Simulation summary

r²SCAN predicts that Rb2HfF6 [P-3m1] has an enthalpy of formation of -3.72 eV per atom.
r²SCAN predicts that Fe64PtSi63 [Pm-3m] has an enthalpy of formation of -0.25 eV per atom.
r²SCAN+rVV10 gives Sc5Sb3 [P63/mcm] an enthalpy of formation of -0.98 eV per atom. In experiments on Sc5Sb3 (Pnma), the formation enthalpy is -763 kJ/mol (give or take 0.029, at 298 K, by direct synthesis calorimetry).
r²SCAN gives ZrSnO3 [R-3] an enthalpy of formation of -2.67 eV per atom.
r²SCAN gives Ag4VO4 [I-4] an enthalpy of formation of -1.09 eV per atom.
HSE06 predicts that AgZnGaSe3 [I-42d] has an enthalpy of formation of -0.66 eV per atom.
r²SCAN0 gives Ca7Mg24AlO32 [Fmmm] an enthalpy of formation of -2.91 eV per atom.
r²SCAN predicts that Sr2InAl3 [Cm] has an enthalpy of formation of -0.37 eV per atom.